Simulation summary

With r2SCAN, we obtain for Lu7Ru2Te2 in Imm2 (remark: the magnetic order is undecided) a maximum local moment m_max of 0.19 μB, a saturation magnetization of 0.00 T, a magnitude of the spin polarization at the Fermi level of 0.00 % and an E(lowest non-FM order) − E(FM) of 0.0 meV per magnetic atom. With r2SCAN, we obtain for Al3IrTi2 (21-30) in P63/mmc an electron work function of 4.00 eV. Calculations on Y3Ga5O12 (yttrium gallium garnet) in Ia-3d (start: r²SCAN) with GW (G0W0 from r²SCAN) yield a calculated Eg of 6.05 eV. Measurements on Y3Ga5O12 (Ia-3d) find an optical gap of 5.5 eV (295 K, absorption onset). With r2SCAN, we obtain for Fe4SrNaAs4 (010) in Cmmm (remark: on (010), with the saddle 0.42 eV below the gas) a r2SCAN activation energy for H2O dissociation from the gas phase of 0.00 eV. Calculations on SnGa4O8 in C2/m with HSE06 yield a HSE06 conduction-band complexity factor of 1, a HSE06 electron effective mass along the lightest direction of 0.27 m_0, a me* (HSE06, heaviest direction) of 0.32 m_0, a min[E_CB2(k) − E_CB1(k)] for k near the CBM (HSE06) of 2.95 eV, an assured electron complexity factor (HSE06) of 1 and an assured conduction-band density of states effective mass at the HSE06 level of 0.29 m_0. Calculations on CoZr16Si7 in I422 with r2SCAN yield a bulk modulus B of 126 GPa. Calculations on SnAu2SrSe4 in I222 with HSE06+D3 yield a net magnetic moment μ of 0.00 Bohr magnetons per atom. With r²SCAN+rVV10, we obtain for zinc blende aluminum arsenide in F-43m a calculated density of 3.72 g/cm³, a formation energy with respect to competing phases of -608 meV/atom and a cohesive energy of 4.01 eV/atom. In experiments on it, the density is 3.729 g/cm³ (300 K) and the cohesive energy is 179 kcal/mol, or 3.88 eV per atom (zincblende).